| Compound | Space group | Case | Method | Remark | Result | experimental value |
|---|---|---|---|---|---|---|
| HgSTeZn | R3m | - | PBEsol | - | elastic constant C44 17.25 GPa; Poisson's ratio (Hill average) 0.334; longitudinal speed of sound in a polycrystal 3.513 km/s; transverse speed of sound in a polycrystal 1.754 km/s; elastic Debye temperature 196.3 K | - |
| D022 Ni3Ta | - | - | PET-OMAD-S (machine-learned potential) | - | elastic constant C44 131.6 GPa; Poisson's ratio (Hill average) 0.295; longitudinal speed of sound in a polycrystal 5.428 km/s; transverse speed of sound in a polycrystal 2.929 km/s; elastic Debye temperature 426.4 K | - |
| C2MoSi | R3m | - | PET-MAD-S 1.6 (machine-learned potential) | - | elastic constant C44 81.96 GPa; Poisson's ratio (Hill average) 0.283; longitudinal speed of sound in a polycrystal 8.189 km/s; transverse speed of sound in a polycrystal 4.505 km/s; elastic Debye temperature 662.2 K | - |
| Ir (iridium) | - | - | PBEsol | - | elastic constant C44 282.9 GPa; Poisson's ratio (Hill average) 0.241; longitudinal speed of sound in a polycrystal 5.591 km/s; transverse speed of sound in a polycrystal 3.267 km/s; elastic Debye temperature 446.9 K | C44 = 270 GPa (0 K), Poisson's ratio = 0.26 (fcc, 293 K), longitudinal speed of sound = 5.38 km/s (298 K), transverse speed of sound = 3050 m/s (fcc), Debye temperature = 420 K (cubic) |
| NaInSe2 | R-3m | - | PET-OMAD-S (machine-learned potential) | - | elastic constant C44 22.67 GPa; Poisson's ratio (Hill average) 0.262; longitudinal speed of sound in a polycrystal 3.720 km/s; transverse speed of sound in a polycrystal 2.112 km/s; elastic Debye temperature 243.0 K | - |
| anatase hafnium oxide | - | - | PET-OMAD-S (machine-learned potential) | - | elastic constant C44 6.13 GPa; Poisson's ratio (Hill average) 0.426; longitudinal speed of sound in a polycrystal 5.208 km/s; transverse speed of sound in a polycrystal 1.873 km/s; elastic Debye temperature 264.2 K | HfO2 (P21/c): Debye temperature = 484 K (polycrystal, from elastic constants, from sonic-resonance elastic moduli); HfO2 (phase not stated): Poisson's ratio = 0.2 |
| LiRuGa2 | Fm-3m | - | PBEsol | - | elastic constant C44 95.68 GPa; Poisson's ratio (Hill average) 0.338 | - |
| Li2O | Fm-3m | - | LDA | - | elastic constant C44 67.52 GPa; Poisson's ratio (Hill average) 0.171; longitudinal speed of sound in a polycrystal 9.583 km/s; transverse speed of sound in a polycrystal 6.038 km/s; elastic Debye temperature 1007 K | C44 = 59 GPa (300 K, inelastic neutron scattering) |
| Al2CuNi | R3m | - | PET-OMAD-S (machine-learned potential) | - | elastic constant C44 30.24 GPa; Poisson's ratio (Hill average) 0.356; longitudinal speed of sound in a polycrystal 5.497 km/s; transverse speed of sound in a polycrystal 2.603 km/s; elastic Debye temperature 370.5 K | - |
| rock salt magnesium sulfide | - | - | LDA | - | elastic constant C44 56.80 GPa; Poisson's ratio (Hill average) 0.217; longitudinal speed of sound in a polycrystal 7.644 km/s; transverse speed of sound in a polycrystal 4.594 km/s; elastic Debye temperature 589.6 K | - |
| MoWAl6 | P4/mmm | - | EAM (force field) | doubtful: it relaxed to a cell whose proportions differ from the given one's by over 8% | elastic constant C44 33.09 GPa; Poisson's ratio (Hill average) 0.357; longitudinal speed of sound in a polycrystal 4.583 km/s; transverse speed of sound in a polycrystal 2.160 km/s; elastic Debye temperature 282.6 K | - |
| wurtzite indium arsenide | P63mc | - | PBEsol | - | elastic constant C44 20.94 GPa; Poisson's ratio (Hill average) 0.301; Vickers hardness (empirical estimate) 3.840 GPa; longitudinal speed of sound in a polycrystal 4.004 km/s; transverse speed of sound in a polycrystal 2.135 km/s; elastic Debye temperature 233.2 K | InAs (F-43m): Poisson's ratio = 0.28 (polycrystal), Knoop hardness = 381 kgf/mm² (300 K), longitudinal speed of sound = 4.28 km/s, transverse speed of sound = 2.35 km/s, Debye temperature = 249 K (bulk value) |
| NaNbO3 (sodium niobate) | R3c | - | PBEsol | - | elastic constant C44 41.11 GPa; highest zone-centre vibration of the computed cell 905.6 cm⁻¹; Poisson's ratio (Hill average) 0.304; longitudinal speed of sound in a polycrystal 6.422 km/s; transverse speed of sound in a polycrystal 3.405 km/s; elastic Debye temperature 495.5 K | - |
| Mo3N4Ru | P-6m2 | - | MACE-MPA-0 (machine-learned potential) | - | elastic constant C44 108.2 GPa; Poisson's ratio (Hill average) 0.326; longitudinal speed of sound in a polycrystal 7.588 km/s; transverse speed of sound in a polycrystal 3.860 km/s; elastic Debye temperature 600.1 K | - |
| CuMgPdSn | F-43m | - | PBEsol | - | elastic constant C44 64.24 GPa; Poisson's ratio (Hill average) 0.372 | - |
| LiBaBi | P63/mmc | - | PET-OMAD-S (machine-learned potential) | - | elastic constant C44 23.14 GPa; Poisson's ratio (Hill average) 0.196; longitudinal speed of sound in a polycrystal 2.996 km/s; transverse speed of sound in a polycrystal 1.842 km/s; elastic Debye temperature 190.1 K | - |
| D022 titanium trialuminide | I4/mmm | - | PET-OMAD-S (machine-learned potential) | - | elastic constant C44 89.55 GPa; Poisson's ratio (Hill average) 0.177; longitudinal speed of sound in a polycrystal 7.835 km/s; transverse speed of sound in a polycrystal 4.909 km/s; elastic Debye temperature 644.2 K | C44 = 92 GPa (tetragonal, single crystal), Poisson's ratio = 0.18, Debye temperature = 681 K (single crystal, 295 K, from elastic constants, ultrasonic velocities) |
| w-boron nitride | - | external pressure of 4 GPa | PET-OMAD-S (machine-learned potential) | - | elastic constant C44 317.2 GPa; Poisson's ratio (Hill average) 0.140; longitudinal speed of sound in a polycrystal 15.69 km/s; transverse speed of sound in a polycrystal 10.15 km/s; elastic Debye temperature 1845 K | BN (F-43m): Poisson's ratio = 0.12 (single crystal, dense-aggregate value from single-crystal elastic constants); BN (w-BN (wurtzite), P63mc) at ambient pressure: Debye temperature = 1460 K; BN (wurtzite, P63mc) at ambient pressure: longitudinal speed of sound = 16000 m/s (orientational average, inelastic X-ray scattering), transverse speed of sound = 11.45 km/s (orientational average, inelastic X-ray scattering) |
| AgCaFTe | P4/nmm | - | PET-OMAD-S (machine-learned potential) | - | elastic constant C44 24.93 GPa; Poisson's ratio (Hill average) 0.325; longitudinal speed of sound in a polycrystal 3.812 km/s; transverse speed of sound in a polycrystal 1.940 km/s; elastic Debye temperature 238.0 K | - |
| AgAlCu | P3m1 | - | SevenNet-0 (machine-learned potential) | - | elastic constant C44 23.83 GPa; Poisson's ratio (Hill average) 0.409; longitudinal speed of sound in a polycrystal 4.302 km/s; transverse speed of sound in a polycrystal 1.687 km/s; elastic Debye temperature 229.8 K | - |
| LuAsO4 | I41/amd | - | PBEsol | - | elastic constant C44 69.12 GPa; highest zone-centre vibration of the computed cell 867.4 cm⁻¹; Poisson's ratio (Hill average) 0.309; longitudinal speed of sound in a polycrystal 5.818 km/s; transverse speed of sound in a polycrystal 3.058 km/s; elastic Debye temperature 436.8 K | - |
| NbRh3 | Pm-3m | - | r²SCAN | - | elastic constant C44 192.6 GPa; Drude plasma energy (mean over directions) 5.716 eV; resistivity times mean free path, ρλ (mean over directions) 9.608 10⁻¹⁶ Ω m²; Poisson's ratio (Hill average) 0.258; longitudinal speed of sound in a polycrystal 6.479 km/s; transverse speed of sound in a polycrystal 3.699 km/s | - |
| CdHgSe2 | P-4m2 | - | PET-OMAD-S (machine-learned potential) | - | elastic constant C44 21.74 GPa; Poisson's ratio (Hill average) 0.369; longitudinal speed of sound in a polycrystal 3.194 km/s; transverse speed of sound in a polycrystal 1.454 km/s; elastic Debye temperature 159.8 K | - |
| hexagonal titanium diboride | - | - | PBEsol | - | elastic constant C44 274.6 GPa; highest zone-centre vibration of the computed cell 910.5 cm⁻¹; Poisson's ratio (Hill average) 0.119; longitudinal speed of sound in a polycrystal 11.68 km/s; transverse speed of sound in a polycrystal 7.683 km/s; elastic Debye temperature 1233 K | C44 = 250 GPa (single crystal), Poisson's ratio = 0.11 (ceramic, hot pressed), longitudinal speed of sound = 11.3 km/s (ceramic, average over several tests, plate impact tests), transverse speed of sound = 7450 m/s (ceramic, ultrasonic), Debye temperature = 820 K (calorimetric, low temperature, acoustic modes only convention, low-temperature heat capacity) |